Calculated properties

crystal & space group & case & functional & remark & result & expt. \\
\hline
FeNbRuSc & P4mm & - & DFT-PBE & - & net spin moment 0.04 μB per atom & - \\
HfSSe & - & sheet & DFT (LDA) & - & formation energy per atom -1.47 eV per atom & - \\
Cu$_{2}$MgSi & P6$_{3}$/mmc & - & DFT-PBEsol & doubtful: it includes the strain energy of another functional's geometry & formation energy per atom -0.04 eV per atom & - \\
In2NAs & P-4m2 & - & optB88-vdW & - & atomic volume 22.4 A^3/atom & - \\
TaNbCN & Pmm2 & 4 + 4 superlattice & DFT-PBE & - & atomic volume 11.2 A^3/atom & - \\
CdHgS$_{3}$Zn & P3m1 & - & DFT-PBEsol & - & atomic volume 23.1 A^3/atom & - \\
ordered Mg$_{0.5}$Zn$_{0.25}$Cd$_{0.25}$Te & P$\bar{4}$m2 & m/n superlattice, m = 2, n = 2 & DFT-PBEsol & - & density 4.750 g/cm^3; average nearest-neighbor distance 2.738 angstrom; lattice parameter along the a axis 4.487 angstrom; lattice parameter c 25.58 angstrom; mean Cd–neighbor distance (4 nearest neighbors) 2.802 angstrom; mean Zn–neighbor distance (4 nearest neighbors) 2.667 angstrom & - \\
Mg$_{3}$O$_{2}$Se & P$\bar{3}$m1 & - & SevenNet-l3i5 (machine-learned potential) & - & formation energy per atom -1.88 eV per atom & - \\
As$_{2}$Ba$_{2}$I$_{2}$PbSn & Pmm2 & m/n superlattice, m = 1, n = 1 & DFT-PBE & - & atomic volume 51.1 A^3/atom & - \\
BrPZn$_{2}$ & - & 2D slab, bilayer, 180° twist, Br on top of P & hybrid DFT (HSE06) & doubtful & VBM depth below vacuum 4.75 eV & - \\
ordered CsSn$_{0.5}$Ge$_{0.5}$Br$_{3}$ & P4/mmm & m/n superlattice, m = 1, n = 1 & PET-MAD-S 1.6 (machine-learned potential) & - & formation energy per atom -1.41 eV per atom & - \\
RhPt & P4/mmm & 1 + 1 superlattice & DFT-PBE & - & N(E) within ~0.4 eV of E$_{F}$ 1.671 states/eV per atom; unscreened plasma energy averaged over polarisation directions 8.771 eV; unscreened plasma energy in the basal plane 8.643 eV; intraband plasma frequency ω$_{p}$ (E ∥ c) 9.021 eV; direction-averaged ρλ 3.332 10⁻¹⁶ Ω m²; ab-plane ρ × λ 3.400 10⁻¹⁶ Ω m² & - \\
ordered SrZr$_{0.5}$Ti$_{0.5}$O$_{3}$ & P4/mmm & m/n superlattice, m = 2, n = 2 & DFT-PBE & - & computed bandgap energy 1.77 eV & - \\
SSeW & - & 2D slab, parallel bilayer, S-on-Se stacking & r²SCAN+D3(BJ)+SOC & doubtful & electron affinity χ 3.43 eV & - \\
ordered Ta$_{0.5}$Nb$_{1.5}$BiP & Pmm2 & - & rVV10 & - & N(E) within ~0.4 eV of E$_{F}$ 0.452 states/eV per atom & - \\
nickelous bromide & - & 2D slab & hybrid DFT (HSE06) & - & largest single-site spin moment (m$_{max}$) 1.538 Bohr magnetons & - \\
NiPdSe$_{2}$Te$_{2}$ & P2/m & m/n superlattice, m = 1, n = 1 & DFT (r2SCAN) & doubtful: it includes the strain energy of another functional's geometry & formation energy per atom -0.28 eV per atom & - \\
AlInN$_{3}$Sc & I4mm & - & TPSS & - & computed bandgap energy 0.84 eV & - \\
marcasite-type osmium diphosphide & - & - & DFT (LDA) & - & computed bandgap energy 0.77 eV & band gap = 1.13 eV (powder, 298 K, diffuse reflectance) \\
MoWB4 & P-6m2 & 2 + 2 superlattice & PET-MAD-S 1.6 (machine-learned potential) & - & Debye temperature from elastic wave velocities 700.8 K & - \\
InGaAl2N4 & Pm & 2 + 2 superlattice & DFT-PBE & - & density 5.027 g/cm^3; average nearest-neighbor distance 1.936 angstrom; lattice parameter along the a axis 5.687 angstrom; unit-cell parameter b 3.248 angstrom; lattice parameter c 10.54 angstrom; conventional unit cell angle β 90.13 deg & - \\
gallium monosulfide & - & 2D slab, 2L, parallel orientation, S eclipsing S & LDA+SOC & - & computed direct band gap 2.214 eV & - \\
PbSnSTe & R3m & - & DFT-PBE & - & atomic volume 29.7 A^3/atom & - \\
MgCdPbZnTe4 & No. 8 & 1/1 superlattice & PET-OMat-S (machine-learned potential) & - & formation energy per atom -0.48 eV per atom & - \\
ordered Hf$_{0.5}$Zr$_{0.5}$Co$_{2}$ & F$\bar{4}$3m & m/n superlattice, m = 1, n = 1 & DFT (r2SCAN) & - & formation energy per atom -0.18 eV per atom & - \\
cubic barium zirconium oxide & - & - & hybrid DFT (HSE06) & - & computed bandgap energy 4.71 eV & band gap = 5.0 eV (perovskite, powder, optical spectroscopy) \\
Ge$_{2}$PdPt & Pmc2$_{1}$ & m/n superlattice, m = 1, n = 1 & revPBE & doubtful: it includes the strain energy of another functional's geometry & formation energy per atom -0.45 eV per atom & - \\
Bi2Te3 & - & sheet, two layers, parallel, Te over a deeper Te & hybrid DFT (HSE06) & - & computed direct band gap 0.901 eV & - \\
CuPt-ordered Ga$_{0.5}$Al$_{0.5}$As & - & - & DFT-PBE & - & electron band mass 0.05 m_e & - \\
lithium aluminum disulfide & P3m1 & - & DFT-PBE & - & atomic volume 20.2 A^3/atom & - \\
HfZrTi2Si4 & Pm & 1 + 1 superlattice & PET-OMat-S (machine-learned potential) & - & atomic volume 16.3 A^3/atom & - \\
HfGeZr2O8 & P1 & 1 + 1 superlattice & DFT-PBEsol & doubtful & hole eff. mass (directional harmonic avg.) 1.753 m_e & - \\